Computed values

NbICl3 [Immm] was studied in r2SCAN+rVV10, where its atomic volume equals 28.3 A^3/atom.

Within r2SCAN, Sc₂NaS₃ [P6₃/mmc] is found to have an atomic volume of 19.4 A^3/atom.

MnFe2Ga3 [C2/m] was studied in r2SCAN, where its atomic volume equals 13.2 A^3/atom.

Within r2SCAN+rVV10, LiBS₃ [Pnma] is found to have an atomic volume of 15.7 A^3/atom.

IrTcHf₂ [Fm3̄m] was studied in r2SCAN, where its atomic volume equals 17.1 A^3/atom.

yttrium carbodiimide [R3̄c] was studied in r2SCAN, where its atomic volume equals 16.2 A^3/atom.

CuAl2-type Ta2Ni [I4/mcm] was studied in r2SCAN, where its atomic volume equals 15.4 A^3/atom. Measurements on it find a volume of 15.69 Å³/atom (diffraction).

Within r2SCAN, Rh₃YC [Pm3̄m] is found to have an atomic volume of 14.3 A^3/atom.

InPrBa₂Te₅ [Cmc2₁] was studied in r2SCAN+rVV10, where its atomic volume equals 37.1 A^3/atom.

Y₂CaO₄ [Fd3̄m] was studied in PBE0, where its atomic volume equals 15.7 A^3/atom.

Within r2SCAN, Y3Co [Pnma] is found to have an atomic volume of 26.4 A^3/atom.

NbScP [Pnma] was studied in r2SCAN, where its atomic volume equals 17.1 A^3/atom.

Within HSEsol, CuAu-ordered Ga₀.₅Al₀.₅As is found to have an atomic volume of 22.4 A^3/atom.

Within r2SCAN, ordered BeTe₀.₆Se₀.₄ [I4̄m2] is found to have an atomic volume of 20.4 A^3/atom.

calcium metasilicate-walstromite was studied in r2SCAN+rVV10, where its atomic volume equals 12.3 A^3/atom. In experiments on it, the volume is 13.26 Å³/atom (diffraction).

RbSn2Sb2 [R-3m] was studied in r2SCAN+rVV10, where its atomic volume equals 34.4 A^3/atom.

Within r2SCAN, MgSiAsP [I2₁2₁2₁] is found to have an atomic volume of 22.1 A^3/atom.

Within r2SCAN, gadolinium zirconate pyrochlore is found to have an atomic volume of 13.4 A^3/atom.

Zr6Tc5Au [Immm] was studied in r2SCAN, where its atomic volume equals 17.9 A^3/atom.

Within r2SCAN+U, CrCu₆O₈Cl [Fm3̄m] is found to have an atomic volume of 11.3 A^3/atom.

In₆PtGe₂O₉ [Fm3̄m] was studied in r2SCAN+rVV10, where its atomic volume equals 14.2 A^3/atom. When In6PtGe2O9 (Fm-3m) is measured, the volume is 14.14 Å³/atom (293 K, diffraction).

TaZrSb [Pnma] was studied in r2SCAN, where its atomic volume equals 20.8 A^3/atom.

rock-salt HfC [Fm-3m] was studied in r2SCAN, where its atomic volume equals 12.5 A^3/atom.

Within r2SCAN+rVV10, PbZnBa [P6₃/mmc] is found to have an atomic volume of 32.2 A^3/atom. When it is measured, the volume is 32.34 Å³/atom (diffraction).